Computed values

formula & space group & system & functional & calculated band gap [eV] & expt. \\
\hline
monoclinic HfZnNa₂O₄ & C2/m & +3.6% [010]/[100] shear strain & PBE0 & 5.40 & - \\
hexagonal InTe & P6₃/mmc & - & HSE06 & 1.01 & InTe (P63/mmc): band gap 2.1 eV (film, 1 layer, scanning tunnelling spectroscopy) \\
TiSiC2 & P-6m2 & - & LDA & 0.00 & - \\
trigonal ScAuSe₂ & P3m1 & - & SCAN & 0.00 & - \\